Calculated properties

- Ga$_2$Al$_2$N$_3$As (space group P3m1), +2% uniaxial strain along [11-20]: CHGNet 0.3.0 (machine-learned potential) (remark: doubtful: it relaxed to a cell whose proportions differ from the given one's by over 8%) volume 14 Å³ per atom
- Fe$_3$Ni$_5$ (space group Pmm2), +0.5% biaxial strain in the (001) plane: GGA-PBE volume 11 Å³ per atom
- Sn$_2$S$_3$Se (space group P3m1), +3% biaxial strain in the (11-20) plane: PBE+D3(BJ) volume 25 Å³ per atom
- Sc$_2$In$_2$AlN$_5$ (space group R3m): MACE-MPA-0 (machine-learned potential) volume 12 Å³ per atom
- WS$_3$ (space group Pm$\bar{3}$m), +1.2% biaxial strain in the (111) plane: r²SCAN volume 26 Å³ per atom
- AlBN2 (space group P-3m1), at 1 GPa: PBE+D3(BJ) volume 12 Å³ per atom
- BaSrHf2O6 (space group P4/mmm), P4/mmm order with 67% unlike pairs: GGA-PBEsol volume 14 Å³ per atom
- wurtzite AlN (space group P63mc): revTPSS volume 11 Å³ per atom; vs experiment: volume 10.43 Å³/atom (diffraction)
- Y2ScAlO6 (space group P4/mmm): GGA-PBE volume 12 Å³ per atom
- RbOH (space group Cmcm): TPSS (remark: doubtful: it relaxed to a cell whose proportions differ from the given one's by over 8%) volume 19 Å³ per atom
- TaNbCN (space group P31m): GGA-PBEsol volume 11 Å³ per atom
- Lu$_2$RhCoC$_2$ (space group Pmmm), -1.5% biaxial strain in the (100) plane: PET-OMat-S (machine-learned potential) volume 15 Å³ per atom